First-principles data

- hexagonal diamond Si: DFT-PBEsol bulk modulus B$_{0}$ 94 GPa; vs measured: Si (Fd-3m): bulk modulus 99 GPa (experimental reference value)
- TiW (space group Cmmm, No. 65), (001) plane strained biaxially by -1%: MACE-MPA-0 (machine-learned potential) frequency of the lowest Γ-point optical mode (negative values denote imaginary frequencies) 139.3 cm-1
- Cd2STe (space group P3m1): DFT (LDA) frequency of the lowest Γ-point optical mode (negative values denote imaginary frequencies) 27.39 cm-1
- CoAg (space group P6$_{3}$/mmc, No. 194): DFT-PBEsol density ρ 10.06 g/cm3, avg. NN distance r$_{NN}$ 2.670 Å, cell parameter a 2.670 Å, c-axis lattice parameter 8.918 Å, mean distance between the silver site and the 12 closest atoms 2.690 Å
- AuLiSe (space group P4/mmm, No. 123): WC (remark: doubtful: it includes the strain energy of another functional's geometry) ΔE$_{f}$ -0.34 eV per atom
- LaAlO3 (space group P-3m1): MACE-MPA-0 (machine-learned potential) ΔE$_{f}$ -2.85 eV per atom; vs measured: LaAlO3 (perovskite, R-3c): formation enthalpy -3.7345 eV/atom (298 K)
- TaMo (space group Cmmm): DFT-PBE volume 16.9 Å^3/atom
- BiAsSeTe2 (space group R3m): GW (G0W0@PBEsol) (remark: doubtful: the step to a band edge, which was taken from another method's bands, may not hold here) calculated bandgap 0.00 eV
- stannite Cu$_{2}$CdSnSe$_{4}$ (space group I-42m, No. 121), (001) plane strained biaxially by -1.6%: DFT-r2SCAN frequency of the lowest Γ-point optical mode (negative values denote imaginary frequencies) 47.24 cm-1
- Sr$_{2}$HfZrO$_{6}$ (space group Amm2, No. 38): DFT-PBEsol (remark: doubtful) hole effective mass (harmonic mean over directions) 1.314 m₀
- WMoS$_{2}$Se$_{2}$ (space group P-3m1, No. 164), +1% strain applied along the [1-100] axis: DFT (LDA) calculated bandgap 0.34 eV; vs measured: WMoS2Se2 (alloy, P63/mmc): optical gap 1.74 eV (nanostructure, UV-Vis absorbance)
- HfTi3O8 (space group Cmmm), +3% biaxial strain in the (100) plane, other dimensions held: SevenNet-l3i5+D3(BJ) (machine-learned potential) ΔE vs. the undeformed cell 34.14 meV/atom, average in-plane stress (tensile positive) 15.36 GPa